Simulation summary

Compound; Symmetry; System; measured; Theory; Remark; Volume per atom [Å³ per atom]
ZrTiO4; C2; +3% biaxial strain in the (001) plane; -; PET-MAD-S 1.6 (machine-learned potential); -; 13.3
BaHfSb2; R-3m; -; -; DFT-PBEsol; -; 30.8
Ru3Zn; P-6m2; -; -; DFT-PBEsol; -; 13.4
ScGaN2; R-3m; uniaxial strain ∥ [11-20]: +1.6%; -; DFT-PBEsol; -; 10.3
Al2NP; P3m1; at p = 4.5 GPa; -; mBEEF; -; 14.4
CaGeTeSe; P2/m; -; -; PET-MAD-S 1.6 (machine-learned potential); -; 27.5
Cs2Ga2As2O; C2/m; -; -; DFT (LDA); -; 25.0
AgHS; Aem2; (100) biaxial strain, ε = -1.5%; -; DFT (LDA); doubtful: it relaxed to a cell whose proportions differ from the given one's by over 8%; 16.7
NaAgCdPbO4; I-4; -; -; DFT (LDA); -; 16.2
YWN3; Pm; -; -; DFT (r2SCAN); -; 15.3
Ba4Mg3ZnAl2; Cm; -; -; PET-OMat-S (machine-learned potential); -; 34.4
Ca6MgCd3In2; I4mm; -; -; SevenNet-l3i5 (machine-learned potential); -; 29.1
SrCaGe; F-43m; -; SrCaGe (Pnma): volume = 30.77 Å³/atom (diffraction); hybrid DFT (HSE06); -; 34.4
Sc2S3; R-3c; -; -; DFT-PBEsol; -; 20.6
ottemannite (Sn2S3); Pnma; uniaxial strain ∥ [010]: +1.5%; unstrained Sn2S3 (Pnma): volume = 23.34 Å³/atom (diffraction); PBEsol0; -; 23.3
MnCoTe; F-43m; +1.5% uniaxial strain along [111]; -; DFT-PBEsol; -; 16.1